DFT results

r2SCAN predicts that trigonal Pt3Cd2Cu [P-3m1, trigonal] (fixed Pt3Ag2Cu cell) has a density of states within about 0.2 eV of the Fermi level of 0.481 states/eV per atom.
r2SCAN predicts that K2Ag4BiAs [Pmm2] has a density of states within about 0.2 eV of the Fermi level of 0.083 states/eV per atom.
r2SCAN gives HfTaTi2N4 [Pmm2] a density of states within about 0.2 eV of the Fermi level of 0.418 states/eV per atom.
r2SCAN predicts that tetragonal Sr2Cd2SiGe [P4mm, tetragonal] (fixed Sr2Mg2SiGe cell) has a density of states within about 0.2 eV of the Fermi level of 0.183 states/eV per atom and a Drude plasma energy (along c) of 0.446 eV.
r2SCAN+D3(BJ) gives TiMo2Se6 [P3m1] (-1.5% biaxial strain in the (0001) plane) a density of states within about 0.2 eV of the Fermi level of 0.132 states/eV per atom, an energy relative to the unstrained cell of 6.214 meV/atom and a mean in-plane stress, positive in tension of -3.282 GPa.
r2SCAN predicts that SnGe [F-43m] (at 1.5 GPa) has a density of states within about 0.2 eV of the Fermi level of 0.010 states/eV per atom.
AM05 predicts that Zn3BeN2O [P4/mmm] has a density of states within about 0.2 eV of the Fermi level of 0.070 states/eV per atom.
HSE06 predicts that rhombohedral AuCd [R-3m, rhombohedral] (fixed AuAg cell) has a density of states within about 0.2 eV of the Fermi level of 0.236 states/eV per atom and a mean Fermi velocity of 14.60 10⁵ m/s.
WC gives A15 Zr3Au a density of states within about 0.2 eV of the Fermi level of 1.072 states/eV per atom.
HSE06 predicts that cubic MgHfPtZn [F-43m, cubic] (at 10 GPa) has a density of states within about 0.2 eV of the Fermi level of 0.330 states/eV per atom and a mean Fermi velocity of 4.891 10⁵ m/s.
rev-vdW-DF2 gives hexagonal Nb4WCN4 [P-6m2, hexagonal] a density of states within about 0.2 eV of the Fermi level of 0.257 states/eV per atom.
MS-PBEl predicts that hexagonal La2PdCuGe2 [P-6m2, hexagonal] (uniaxial [1-100] strain of +2.4%, laterally clamped) has a density of states within about 0.2 eV of the Fermi level of 0.592 states/eV per atom.
LDA predicts that HfTi3C2 [Pm] has a density of states within about 0.2 eV of the Fermi level of 0.574 states/eV per atom.
HSE06 gives orthorhombic Nb3MoCo2 [Fmm2, orthorhombic] a density of states within about 0.2 eV of the Fermi level of 0.630 states/eV per atom.
LDA gives cubic CaAg2In [Fm-3m, cubic] a density of states within about 0.2 eV of the Fermi level of 0.426 states/eV per atom.
r2SCAN+rVV10 predicts that Mn2B2Si [Cmmm] (-2.4% biaxial strain in the (001) plane, other dimensions held) has a density of states within about 0.2 eV of the Fermi level of 0.339 states/eV per atom, an energy relative to the unstrained cell of 25.11 meV/atom and a mean in-plane stress, positive in tension of -21.31 GPa.
HSE06 predicts that orthorhombic Ni2CuAl [Pmmm, orthorhombic] has a density of states within about 0.2 eV of the Fermi level of 0.228 states/eV per atom and a mean Fermi velocity of 8.739 10⁵ m/s.
LDA predicts that tetragonal MgIr2Ga [P4/mmm, tetragonal] has a density of states within about 0.2 eV of the Fermi level of 0.294 states/eV per atom and a mean Fermi velocity of 8.242 10⁵ m/s.
HSE06 predicts that rhombohedral AlGeSi6 [R3, rhombohedral] (fixed SnGeSi6 cell) has a density of states within about 0.2 eV of the Fermi level of 0.201 states/eV per atom.
MS0 gives In4N3As [Pmm2] a density of states within about 0.2 eV of the Fermi level of 0.093 states/eV per atom.
HSE06+D3(BJ) predicts that NiSe2 [P-3m1] has a density of states within about 0.2 eV of the Fermi level of 0.339 states/eV per atom and a mean Fermi velocity of 5.747 10⁵ m/s.
r2SCAN predicts that tetragonal In [I4/mmm, tetragonal] (+0.8% axial strain in the [110] direction) has a density of states within about 0.2 eV of the Fermi level of 0.406 states/eV per atom, a mean Fermi velocity of 16.49 10⁵ m/s, a Drude plasma energy (mean over directions) of 10.58 eV, a resistivity times mean free path, ρλ (mean over directions) of 7.501 10⁻¹⁶ Ω m², an energy relative to the unstrained cell of 0.331 meV/atom and a uniaxial stress, positive in tension of 0.403 GPa. In the lab, unstrained In (I4/mmm) shows a plasma energy of 10.9 eV (unrestricted Drude plus two-Lorentz fit).
LAK predicts that trigonal HfZrS3Te [P3m1, trigonal] ((0001) in-plane biaxial strain of +1.5%) has a density of states within about 0.2 eV of the Fermi level of 0.171 states/eV per atom.
r2SCAN gives orthorhombic MnNi5 [Cmmm, orthorhombic] a density of states within about 0.2 eV of the Fermi level of 0.672 states/eV per atom, a spin polarisation near the Fermi level of -54.59 % and a largest spin moment on one atom of 3.617 μB.